Na2Mg2SbAs (space group Pmma) by HSE06+D3(BJ) → calculated widest gap near the Fermi level 1.728 eV, calculated gap between filled and empty levels 1.728 eV
BaCu$_2$Se$_2$ (space group I4/mmm), As$_{\mathrm{Se}}$, site fraction 1/10 by LAK → calculated widest gap near the Fermi level 0.501 eV, calculated gap between filled and empty levels 0.000 eV; vs measured: BaCu2Se2 (Pnma): optical gap 1.8 eV (roughly, at room temperature, by optical transmission and diffuse reflectance, on a polycrystal)